Calculated properties

[DFT-PBE] Mn4Pd7Ge6 in #229: average volume per atom = 16.1 Å3/atom
[EAM (force field)] Fe5Co2 in #69 (remark: without LO-TO splitting): highest optical phonon frequency at Γ = 312 cm-1
[AM05] ordered W0.5Mo0.5O3 in #65 (remark: doubtful: it includes the strain energy of another functional's geometry): formation enthalpy = -2.01 eV atom⁻¹
[rigid-ion Morse (force field)] ordered Sn0.5Si0.5O2 in #4 (remark: doubtful: it relaxed to a cell whose proportions differ from the given one's by over 8%; without LO-TO splitting): highest optical phonon frequency at Γ = 1018 cm-1
[DFT-PBE] cubic perovskite SrTiO3, (001) biaxial strain, ε = +1.5%: lowest optical-branch frequency at the BZ center (negative for an imaginary mode) = -209.1 cm-1, one-third of the trace of the high-frequency dielectric tensor = 6.333; vs experimental value: unstrained SrTiO3 (perovskite, Pm-3m): electronic permittivity 5.2
[MACE-MPA-0+D3(BJ) (machine-learned potential)] hexagonal YAlO3, uniaxially strained by -0.8% along [1-100]: average volume per atom = 11.8 Å3/atom; vs experimental value: unstrained YAlO3 (P63/mmc): volume 12.34 Å³/atom (diffraction)
[rev-vdW-DF2] β-GeTe: formation enthalpy = -0.13 eV atom⁻¹; vs experimental value: GeTe (R3m): formation enthalpy -7.8 kcal/mol (298 K)
[DFT (LDA)] In2Ga2PAs3 in #6: average volume per atom = 24.0 Å3/atom
[GW (G₀W₀@PBE)] In2AlP2As in #44: calculated band-gap energy = 1.75 eV
[MACE-MPA-0+D3(BJ) (machine-learned potential)] BiSbTe3, atomically thin sheet: lowest optical-branch frequency at the BZ center (negative for an imaginary mode) = 43.75 cm-1
[DFT (LDA)] BaCaTi2O6 in #121, in the unit cell of SrCaTi2O6: lowest optical-branch frequency at the BZ center (negative for an imaginary mode) = -54.95 cm-1, one-third of the trace of the high-frequency dielectric tensor = 6.496, isotropically averaged refractive index n(λ → ∞) = 2.549, birefringence Δn (ne − no) = 0.012
[SevenNet-0 (machine-learned potential)] Hf3Co3GeSi2 in #189: lowest optical-branch frequency at the BZ center (negative for an imaginary mode) = 89.62 cm-1
[PET-OMat-S (machine-learned potential)] MnCoPd3Ni3 in P-4m2: bulk modulus = 155 GPa
[DFT-r2SCAN] eta2-AlCu in #12, uniaxially strained by +3% along [001]: average volume per atom = 13.9 Å3/atom; vs experimental value: unstrained AlCu (C2/m): volume 14.03 Å³/atom (diffraction)
[GFN1-xTB (tight binding)] HfCSi4N8 in #6 (remark: doubtful): electron band mass = 4.88 m0
[HSE06@PBE] Li2Al2SiGe3O12 in #1, uniaxially strained by +1.6% along [100]: calculated minimum vertical band gap = 5.502 eV
[DFT (LDA)] 1T-FeCl2: density of states within about 0.4 eV of the Fermi energy = 0.891 states/eV per atom, maximum spin magnetic moment on a single atom = 3.434 μB; vs experimental value: FeCl2 (hexagonal, R-3m): ordered moment 4.4 μB (for Fe, neutron diffraction)
[DFT-PBE] ZrTa2 in #227: density of states within about 0.2 eV of the Fermi energy = 2.112 states/eV per atom
[GFN1-xTB (tight binding)] SnSi3CGe3 in Cm, +0.5% biaxial strain in the (100) plane: average volume per atom = 20.7 Å3/atom
[DFT-PBE] rocksalt MnSe (remark: not the ground state): average volume per atom = 19.6 Å3/atom; vs experimental value: volume 20.66 Å³/atom (diffraction)
[PET-MAD-S 1.6+D3(BJ) (machine-learned potential)] NaHS in #11, +1.8% shear deformation between [001] and [010] (remark: without LO-TO splitting): highest optical phonon frequency at Γ = 2620 cm-1
[r²SCAN+rVV10] In3P2As in #156: elastic stiffness constant C33 = 128.2 GPa, elastic stiffness constant C44 = 28.12 GPa, ν_VRH = 0.294, HV (empirical estimate) = 4.890 GPa, polycrystalline P-wave velocity = 4.683 km/s, polycrystalline shear wave velocity = 2.530 km/s
[DFT-PBEsol] zinc-blende InP in F-43m, +2% uniaxial strain along [111] (remark: without LO-TO splitting): highest optical phonon frequency at Γ = 293 cm-1; vs experimental value: InP (F-43m): highest zone-centre phonon 304 cm⁻¹ (at room temperature, by Raman scattering, on a single crystal)
[r²SCAN+rVV10+SOC] InBiSeTe2 in #160: formation enthalpy = -0.36 eV atom⁻¹
[DFT-r2SCAN] LuScSi2O7 in #5: calculated band-gap energy = 5.27 eV
[DFT (LDA)] VNiCu in #44, uniaxially strained by -1.5% along [001]: average volume per atom = 10.9 Å3/atom
[SCAN] CoNiAl in #156: magnetization M = 0.65 μ_B/atom
[DFT-PBE] MgZrN2 in #166: average volume per atom = 11.6 Å3/atom
[DFT-PBE] Er4Zr5Co2As4 in P4/mbm: formation enthalpy = -0.77 eV atom⁻¹
[PW91] pyrite-type CoTe2: calculated band-gap energy = 0.00 eV; vs experimental value: CoTe2 (Pnnm): band gap 0 eV (a metal, no gap)
[GW (G₀W₀@PBE)] InAl3N4 in P3m1, at 10 GPa: calculated minimum vertical band gap = 2.752 eV
[DFT-PBEsol] Pt3Cu in #47, at 10 GPa: density of states within about 0.2 eV of the Fermi energy = 1.339 states/eV per atom